Calculated properties

## RaCu₂Si₂ (I4/mmm)
r2SCAN results
volume: 21.5 Å³ per atom

## Ba₂SrNb₂O₈ (P2₁/c)
r2SCAN results
volume: 16.9 Å³ per atom

## Nb₃Au₂ (I4/mmm)
PBE results
volume: 17.9 Å³ per atom
expt.: volume = 17.34 Å³/atom (diffraction)

## AgBiOSe (P4/nmm)
vdW-DF-cx results
volume: 18.6 Å³ per atom